triclinic Ba2S6Sc2Sn (10-1) (space group P-1)
functional: r²SCAN
ionization potential: 4.52 eV

Sc2GeTe (space group R-3m)
functional: G0W0 from r2SCAN
G0W0 quasiparticle lifetime of electrons 2 eV above the Fermi level: 11.2 fs
λ_IMFP of electrons at an energy of 2 eV (G0W0): 2.7 nm
λ_IMFP of electrons at an energy of 5 eV (G0W0): 0.8 nm
hot-hole lifetime at 2 eV (G0W0): 6.5 fs
inelastic mean free path (IMFP) of 2 eV holes from G₀W₀: 2.2 nm

monoclinic As6FeNi (space group C2/m)
functional: r²SCAN
ρ_calc: 6.69 g cm⁻³
energy above the convex hull of competing phases: -40 meV/atom
crystal binding energy relative to isolated atoms: 3.52 eV atom⁻¹
electronic DOS g(EF): 0.01 per eV per atom

orthorhombic O2Rb2 (space group Immm)
functional: HSE06
theoretical band-gap energy: 3.39 eV

monoclinic Eu3Mg2O16Si4Sr3 (space group P2/c)
functional: HSE06
theoretical band-gap energy: 3.00 eV

rhombohedral Se3Te3 (space group R3)
functional: HSEsol
theoretical minimum vertical gap between the valence and conduction bands: 1.56 eV
ρ_calc: 5.70 g cm⁻³
energy above the convex hull of competing phases: 8 meV/atom
observed: Se0.5Te0.5 (alloy, P3121): optical gap = 0.75 eV (approximate, nominal composition, optical absorption)

calcite-type FeBO3 (space group R-3c)
functional: r2SCAN+U
mean atomic volume: 9.0 Å³/atom
observed: volume = 8.95 Å³/atom (diffraction)

rhombohedral Hf2HgO12Sr3Zr2 (space group R-3)
functional: r²SCAN
shear elastic modulus: 85 GPa
Young's modulus: 219 GPa

tetragonal K15NaNi8O16 (space group P4/mmm)
functional: r2SCAN+U
shear elastic modulus: 17 GPa
Young's modulus: 43 GPa

tetragonal BiCoO6SrTi (space group P4mm)
functional: HSE06
theoretical minimum vertical gap between the valence and conduction bands: 3.24 eV

spinel Ga2O4Zn (space group Fd-3m)
functional: G0W0 from r2SCAN
min. Eg^dir (G0W0, r2SCAN start): 5.23 eV
offset of the smallest direct gap above the band gap in G0W0 starting from r2SCAN: 0.25 eV

tetragonal Cu2O3Pd2 (space group I41/amd)
functional: r2SCAN+U
bulk elastic modulus: 145 GPa

rhombohedral AgO3Ta (space group R-3c)
functional: r2SCANh
theoretical minimum vertical gap between the valence and conduction bands: 3.30 eV
theoretical Eg^SOC: 3.15 eV
ρ_calc: 9.28 g cm⁻³
energy above the convex hull of competing phases: -6 meV/atom
observed: AgO3Ta (perovskite type): density = 9.244 g/cm³ (X-ray cell volume)

SOF2 (space group Pmn21)
functional: HSE06+D3
theoretical minimum vertical gap between the valence and conduction bands: 7.30 eV
ρ_calc: 2.07 g cm⁻³
energy above the convex hull of competing phases: -25 meV/atom

triclinic CeHf7O16 (space group P1), temperature: 300
functional: Boltzmann equation in PET-OMat, on a structure that the potential relaxed and DFT didn't
average κL at 300 K (MLIP, BTE): 4.20 W/m-K
κph at 300 K along the most thermally conductive direction, from the BTE using a machine learning potential (MLP): 4.90 W/m-K
lowest principal lattice thermal conductivity (LTC) at 300 K from a phonon BTE calculation with a machine learning potential (MLP): 3.32 W/m-K
ratio of largest to smallest principal lattice thermal conductivity at 300 K from the phonon Boltzmann equation with a machine-learnt potential: 1.48
isotropic average of κl at 300 K in the absence of isotopic disorder (MLFF-based Boltzmann transport calculation): 4.21 W/m-K
phonon ⟨Γ/ω⟩ at 300 K (MLIP, BTE): 2.28 %

orthorhombic AgAs2S2Se4TlZn2 (011) (space group I222)
functional: r²SCAN
remark: may be polar
E_surf: 0.41 J m⁻²

cubic Nb3Sb2Te5 (space group I-43m), temperature: 300
functional: r2SCAN+rVV10
lattice thermal conductivity along the c axis at 300 K (BTE, r2SCAN): 10.66 W/m-K

Cs2AlTiO3N (space group R3)
functional: r²SCAN
electronic contribution to the dielectric constant from r2SCAN: 3.64

CdBe3Se4 (space group P-43m)
functional: r²SCAN
net magnetization: 0.00 μ_B/atom

triclinic F6NOP (space group P-1)
functional: r2SCAN+rVV10
shear elastic modulus: 11 GPa
Young's modulus: 28 GPa

monoclinic Al2O5Sn (space group Cm)
functional: r²SCAN
mean atomic volume: 12.1 Å³/atom

LaNiSb (space group F-43m), (100) surface, no spin
functional: r²SCAN
remark: may be polar
E_surf: 0.89 J m⁻²

tetragonal AgO2Y (space group I41/amd)
functional: r²SCAN
net magnetization: 0.00 μ_B/atom

hexagonal ScSe2Tl (space group P63/mmc)
functional: HSE06
theoretical band-gap energy: 1.10 eV